crystal	symmetry	system	functional	incompressibility [GPa]	measured
Al2SiO5	No. 63	-	PET-MAD-S 1.6+D3(BJ) (machine-learned potential)	230	Al2SiO5 (sillimanite, Pnma): bulk modulus 175.1 GPa (single crystal, Voigt average from single-crystal constants, Brillouin scattering)
ordered In0.5Al1.5O3	No. 8	-	MACE-MPA-0+D3(BJ) (machine-learned potential)	148	-
V3TaC4	No. 221	-	MACE-MPA-0 (machine-learned potential)	324	-
CdAgCa4Li2	No. 166	-	GGA-PBE	27	-
Fe2PtCo	No. 47	-	EAM (force field)	170	-
FeIrNi2	Pmm2	-	MACE-MPA-0 (machine-learned potential)	232	-
ordered Hf0.75Zr0.25Se2	No. 2	-	PET-MAD-S 1.6+D3(BJ) (machine-learned potential)	33	-
AlScLa2O6	No. 123	-	GGA-PBEsol	187	-
cubic SnBaO3	No. 221	relaxed from Pmmm	MACE-MPA-0+D3(BJ) (machine-learned potential)	140	bulk modulus 145.87 GPa (cubic, ceramic, 298 K, about 95% dense, derived from measured E and G)
Ru2SrBaO6	No. 38	-	MACE-MPA-0 (machine-learned potential)	144	-
NiFe4	No. 69	-	EAM (force field)	159	Fe0.8Ni0.2 (alloy, ε (hcp), P63/mmc): bulk modulus 171.8 GPa (high-pressure phase, extrapolated to zero pressure, diamond-anvil XRD)
SnCSi14	No. 111	-	GGA-PBEsol	97	-
wurtzite HgS	-	-	GGA-PBE	50	HgS (cinnabar, P3121): bulk modulus 19.4 GPa (powder, compressibility data)
MoW2O9	No. 65	-	PET-OMat-S (machine-learned potential)	164	-
ZnBa2TeO6	No. 225	-	GGA-PBEsol	130	ZnBa2TeO6 (12-layer polytype, R-3m): bulk modulus 108 GPa (powder, synchrotron X-ray diffraction in a diamond anvil cell with neon)
In3La	Pm-3m	-	r²SCAN	55	-
Ga3P2As	No. 156	lattice fixed to that of In3P2As	GFN1-xTB (tight binding)	28	-
GaInAg2Se4	No. 82	-	PET-MAD-S 1.6+D3(BJ) (machine-learned potential)	53	-
TiRbOSe	No. 25	-	MACE-MPA-0 (machine-learned potential)	35	-
ordered Cd0.2Hg0.8Te	No. 119	-	PET-OMat-S+D3(BJ) (machine-learned potential)	41	-
ordered Sn0.5Ge0.5C6	No. 160	-	GFN1-xTB (tight binding)	338	-
HgF2	Fm-3m	-	PBEsol+D3(BJ)	124	bulk modulus 94.4 GPa (powder, high-pressure X-ray diffraction)
Zn2CoO3	No. 8	-	rigid-ion Morse (force field)	140	-
PbInO2	No. 123	-	MACE-MPA-0 (machine-learned potential)	69	-
PtCs2	No. 194	-	GGA-PBEsol	18	-
RbAu	Pm-3m	on the lattice of CsAu	r²SCAN	8	-
Cd5SSe4	R3m	-	PET-OMat-S (machine-learned potential)	46	-
AlGa2LuO6	No. 146	-	GGA-PBE	176	-
Ni3B	No. 167	-	SevenNet-0 (machine-learned potential)	184	-
Al4YN5	No. 166	-	PET-OMat-S (machine-learned potential)	209	-
Ag3Cl2Br	Immm	-	GFN1-xTB (tight binding)	59	-
In3PAs2	No. 44	-	GGA-PBEsol	59	-